First-principles data

compound & symmetry & system & experiment & functional & remark & result \\
\hline
Cd$_3$Sr$_3$Sb$_4$ & I$\bar{4}$3d & - & - & r²SCAN & - & energy of formation -0.7 eV per atom \\
Mg2NbO2F3 & Imm2 & - & - & r²SCAN & - & density 4.38 g/cm³; energy above competing phases 18 meV/atom; cohesive energy 5.61 eV/atom \\
tin monosulfide & P$\bar{4}$3m & - & SnS (Pnma): volume = 24.31 Å³/atom (diffraction) & r2SCAN+rVV10 & - & volume 25 Å³ per atom \\
MoWTa$_4$Eu$_2$S$_{12}$ & Amm2 & temperature: 300 & - & r²SCAN & - & share of the heat-carrying phonons' scattering that is by four-phonon collisions at 300 K by the Boltzmann equation in r2SCAN 6.5 %; free path beyond which half of the heat is carried at 300 K by the Boltzmann equation in r2SCAN 58.0 nm \\
LuBO3 & R-3c & temperature: 300 & - & Boltzmann equation in PET-MAD, on a structure that the potential relaxed and DFT didn't & - & mean lattice thermal conductivity at 300 K by the Boltzmann equation in a learned potential 7.12 W/(m K); lattice thermal conductivity in its best direction at 300 K by the Boltzmann equation in a learned potential 7.88 W/(m K); lattice thermal conductivity in its worst direction at 300 K by the Boltzmann equation in a learned potential 6.75 W/(m K); ratio of the best direction's lattice thermal conductivity to the worst's at 300 K by the Boltzmann equation in a learned potential 1.17; mean lattice thermal conductivity with one isotope of each element at 300 K by the Boltzmann equation in a learned potential 7.19 W/(m K); mean width of the phonons, as a share of their frequency, at 300 K by the Boltzmann equation in a learned potential 1.85 % \\
MnCoO$_3$ & R$\bar{3}$ & - & - & r2SCAN+U & - & volume 10 Å³ per atom \\
Y3ON & C2/m & - & - & r²SCAN & - & energy of formation -2.0 eV per atom \\
glaserite-type Mo$_2$NaK$_3$O$_8$ & P$\bar{3}$m1 & - & - & r2SCAN+rVV10 & - & shear modulus 18 GPa; Young's modulus 46 GPa \\
ZnHgMg$_2$S$_4$ & P222$_1$ & temperature: 300 & - & Boltzmann equation in PET-MAD, on a structure that the potential relaxed and DFT didn't & - & share of the heat-carrying phonons' scattering that is by four-phonon collisions at 300 K by the Boltzmann equation in a learned potential 18.0 %; free path beyond which half of the heat is carried at 300 K by the Boltzmann equation in a learned potential 11.8 nm; lattice thermal conductivity along a at 300 K by the Boltzmann equation in a learned potential 2.45 W/(m K); lattice thermal conductivity along b at 300 K by the Boltzmann equation in a learned potential 1.75 W/(m K); lattice thermal conductivity along c at 300 K by the Boltzmann equation in a learned potential 3.01 W/(m K) \\
GaTl$_2$Mg$_5$ & I4/mcm & - & - & r²SCAN & - & net moment 0.0 μB per atom \\
NH4AlGeO4 & I-4 & - & - & r2SCAN, averaged at 300 K, over all directions & - & mean hole mass 3.91 mₑ \\
Sn$_2$HgMgAs$_4$ & I$\bar{4}$ & (1 2 3)-oriented surface & - & r2SCAN+rVV10 & - & surface energy 0.7 J/m² \\
Mo3C2 & Pmn21 & - & - & r2SCAN with the coupling to phonons & - & Sommerfeld coefficient γ in r2SCAN 10.67 mJ/(mol K²) \\
BiCu$_3$La$_3$Sb$_3$ & R3c & temperature: 300 & - & Boltzmann equation in r2SCAN & - & mean lattice thermal conductivity at 300 K by the Boltzmann equation in r2SCAN 2.23 W/(m K); lattice thermal conductivity in its worst direction at 300 K by the Boltzmann equation in r2SCAN 2.13 W/(m K); ratio of the best direction's lattice thermal conductivity to the worst's at 300 K by the Boltzmann equation in r2SCAN 1.14; mean width of the phonons, as a share of their frequency, at 300 K by the Boltzmann equation in r2SCAN 1.07 %; share of the lattice thermal conductivity that is tunnelling between modes at 300 K by the Boltzmann equation in r2SCAN 7.59 % \\
ZnHgGeS$_4$ & I$\bar{4}$ & - & - & r²SCAN & - & shear modulus 24 GPa; Young's modulus 61 GPa \\
GaBe$_2$LiSe$_4$ & I$\bar{4}$ & temperature: 300 & - & HSE06 & - & lattice thermal conductivity in its best direction at 300 K by the Boltzmann equation in HSE06 20.53 W/(m K); mean lattice thermal conductivity with one isotope of each element at 300 K by the Boltzmann equation in HSE06 21.37 W/(m K); share of the heat-carrying phonons' scattering that is by four-phonon collisions at 300 K by the Boltzmann equation in HSE06 6.1 %; free path beyond which half of the heat is carried at 300 K by the Boltzmann equation in HSE06 158.2 nm; lattice thermal conductivity along a at 300 K by the Boltzmann equation in HSE06 20.53 W/(m K); lattice thermal conductivity along b at 300 K by the Boltzmann equation in HSE06 20.53 W/(m K) \\
monoclinic bismuth chromite & - & - & - & r2SCAN+U & - & energy of formation -1.9 eV per atom \\
YZr6N8 & Fm-3m & - & - & r²SCAN & - & net moment 0.0 μB per atom \\
Mo$_2$Mg$_2$PbSr$_3$O$_{12}$ & P4$_2$/n & - & - & GGA-PBEsol & - & net moment 0.0 μB per atom \\
CuTlO & C2/c & - & - & r2SCAN+U & - & volume 20 Å³ per atom \\
Cu$_3$CsO$_2$ & P$\bar{3}$m1 & - & - & HSE06 & relaxed again to a volume 8% larger than its try's & frequency of the strongest Raman line in HSE06 479 cm⁻¹; scattering efficiency of the strongest Raman line above 50 cm⁻¹ in HSE06 48.9 10⁻⁹ per cm and steradian; scattering efficiency of all the Raman lines above 50 cm⁻¹, longitudinal ones aside, in HSE06 78.1 10⁻⁹ per cm and steradian; share of the strongest Raman line in the spectrum's area, in HSE06 63 %; highest vibration at Γ, without the longitudinal shift, in HSE06 612 cm⁻¹ \\
FGT & P6$_3$/mmc & - & - & r²SCAN & - & volume 20 Å³ per atom \\
ZnTi$_4$B$_6$ & P$\bar{6}$m2 & - & - & r²SCAN & - & energy of formation -0.9 eV per atom \\
PdNi$_2$Sb & I4/mmm & - & - & r²SCAN & - & volume 14 Å³ per atom \\
Ru$_3$Ti$_3$P$_2$S & P$\bar{6}$ & spin-orbit: if heavy & - & isotropic Eliashberg theory in r2SCAN & - & superconducting temperature by isotropic Eliashberg theory 3.6 K \\
Al$_6$Ba$_3$Ge$_2$O$_{16}$ & C2 & (1 0 0)-oriented surface & - & r²SCAN & - & surface energy 1.4 J/m² \\
SrHgHfZrO6 & Pc & temperature: 300, mass of: Hg, mass: 260.0 & - & Boltzmann equation in the hybrid HSE06, with Hg's mass set to 260 & - & mean lattice thermal conductivity at 300 K by the Boltzmann equation in HSE06, with one element's mass changed 1.96 W/(m K); lattice thermal conductivity in its best direction at 300 K by the Boltzmann equation in HSE06, with one element's mass changed 2.07 W/(m K); lattice thermal conductivity in its worst direction at 300 K by the Boltzmann equation in HSE06, with one element's mass changed 1.75 W/(m K); ratio of the best direction's lattice thermal conductivity to the worst's at 300 K by the Boltzmann equation in HSE06, with one element's mass changed 1.18; mean lattice thermal conductivity with one isotope of each element at 300 K by the Boltzmann equation in HSE06, with one element's mass changed 1.96 W/(m K); mean width of the phonons, as a share of their frequency, at 300 K by the Boltzmann equation in HSE06, with one element's mass changed 3.27 % \\
MgLa$_2$O$_4$ & Pbcm & (1 0 0)-oriented surface & - & r²SCAN & - & surface energy 1.1 J/m² \\
Sc$_4$Y$_2$O$_9$ & P6$_3$cm & temperature: 300, mass of: Y, mass: 45.0 & - & Boltzmann equation in r2SCAN, with Y's mass set to 45 & - & mean lattice thermal conductivity at 300 K by the Boltzmann equation in r2SCAN, with one element's mass changed 8.40 W/(m K); lattice thermal conductivity in its best direction at 300 K by the Boltzmann equation in r2SCAN, with one element's mass changed 8.75 W/(m K); lattice thermal conductivity in its worst direction at 300 K by the Boltzmann equation in r2SCAN, with one element's mass changed 7.70 W/(m K); ratio of the best direction's lattice thermal conductivity to the worst's at 300 K by the Boltzmann equation in r2SCAN, with one element's mass changed 1.14; mean lattice thermal conductivity with one isotope of each element at 300 K by the Boltzmann equation in r2SCAN, with one element's mass changed 8.40 W/(m K); mean width of the phonons, as a share of their frequency, at 300 K by the Boltzmann equation in r2SCAN, with one element's mass changed 1.84 % \\
AcLaO$_2$Te & I4mm & - & - & r²SCAN & - & electronic permittivity by r2SCAN 5.91 \\
CdAs & Pbca & - & - & r2SCAN+rVV10 & - & shear modulus 27 GPa; Young's modulus 70 GPa \\
pyrite-type CdS$_2$ & - & - & - & HSE06 & - & calculated least direct gap 2.50 eV \\